WMo₂AlN₄ in Cm, ε_biax = +0.75% in the (001) plane by PBE -> a 12.42 Å, lattice parameter b 3.109 Å, lattice constant c 5.826 Å, density 7.527 g cm⁻³, average nearest-neighbor distance ⟨dNN⟩ 1.943 Å, shortest Mo–neighbor distance in the first coordination shell 1.997 Å
L10 TiGa in P4/mmm by PBE -> a 2.815 Å, lattice constant c 3.972 Å, density 6.203 g cm⁻³, average nearest-neighbor distance ⟨dNN⟩ 2.812 Å, shortest Ti–neighbor distance in the first coordination shell 2.812 Å, d_max from Ti to its first coordination shell 2.815 Å
Bi₂O₂Se in I4/mmm, -0.8% [001] uniaxial strain by PBEsol -> a 3.880 Å, lattice constant c 12.05 Å, density 9.680 g cm⁻³, average nearest-neighbor distance ⟨dNN⟩ 2.502 Å, shortest Bi–neighbor distance in the first coordination shell 2.314 Å, d_max from Bi to its first coordination shell 2.314 Å; vs measured: unstrained Bi2O2Se (I4/mmm): a = 3.886, c = 12.207 Å (high-resolution X-ray diffraction)
TiSn₂SiO₈ in P3m1, at 2 GPa by PBEsol -> a 5.833 Å, lattice constant c 9.710 Å, density 2.561 g cm⁻³, average nearest-neighbor distance ⟨dNN⟩ 1.727 Å, shortest Ti–neighbor distance in the first coordination shell 1.764 Å, d_max from Ti to its first coordination shell 1.793 Å
NiFe in Pm-3m by PBE -> a 2.853 Å, density 8.192 g cm⁻³, average nearest-neighbor distance ⟨dNN⟩ 2.471 Å; vs measured: NiFe (tetrataenite, P4/mmm): density 8.275 g/cm³ (calculated from cell)
InF₃ in R3̄c, at 5 GPa by r²SCAN -> a 4.931 Å, lattice constant c 14.75 Å, density 5.513 g cm⁻³, average nearest-neighbor distance ⟨dNN⟩ 2.067 Å, shortest F–neighbor distance in the first coordination shell 2.067 Å, d_max from F to its first coordination shell 2.067 Å; vs measured: InF3 (VF3 type, R-3c) at ambient pressure: a = 5.419, c = 14.43 Å; InF3 (hexagonal, R-3c) at ambient pressure: density 4.39 g/cm³ (298 K)
ScZnAlC₂ in P4̄m2, at 4 GPa by PBEsol -> a 3.620 Å, lattice constant c 4.889 Å, density 4.181 g cm⁻³, average nearest-neighbor distance ⟨dNN⟩ 2.182 Å, shortest Al–neighbor distance in the first coordination shell 2.187 Å, d_max from Al to its first coordination shell 2.445 Å
Bi₃Te₂Se in P3m1, ε_biax = -1.6% in the (0001) plane by PBE+D3(BJ) -> a 4.284 Å, lattice constant c 23.87 Å, density 8.414 g cm⁻³, average nearest-neighbor distance ⟨dNN⟩ 3.035 Å, shortest Bi–neighbor distance in the first coordination shell 2.891 Å, d_max from Bi to its first coordination shell 3.248 Å
Na₂SrV₄O₁₂ in P4/nbm, -3% [110] uniaxial strain by PBEsol -> a 10.44 Å, lattice constant c 5.049 Å, density 3.196 g cm⁻³, average nearest-neighbor distance ⟨dNN⟩ 1.806 Å, shortest V–neighbor distance in the first coordination shell 1.651 Å, d_max from V to its first coordination shell 1.797 Å; vs measured: unstrained Na2SrV4O12 (P4/nbm): a = 10.634, c = 4.962 Å (powder diffraction)
NdLaTe₆, atomically thin sheet by PBEsol -> a 4.348 Å, average nearest-neighbor distance ⟨dNN⟩ 3.137 Å, height difference Δz between the highest and lowest atoms 9.251 Å
Sn₃Ge₃Si₂ in Pmm2 by PBEsol -> a 4.174 Å, lattice parameter b 4.223 Å, lattice constant c 11.93 Å, density 4.976 g cm⁻³, average nearest-neighbor distance ⟨dNN⟩ 2.537 Å, shortest Si–neighbor distance in the first coordination shell 2.466 Å
monoclinic CoGe in C2/m, +2.4% biaxial strain in the (001) plane by PBEsol -> a 11.81 Å, lattice parameter b 3.801 Å, lattice constant c 4.799 Å, density 8.241 g cm⁻³, average nearest-neighbor distance ⟨dNN⟩ 2.388 Å, shortest Ge–neighbor distance in the first coordination shell 2.384 Å; vs measured: CoGe (C2/m): a = 11.65, b = 3.807, c = 4.945 Å (on the paper's own axes); unstrained CoGe (Ni3Sn4 type, C2/m): density 8.24 g/cm³ (pycnometric)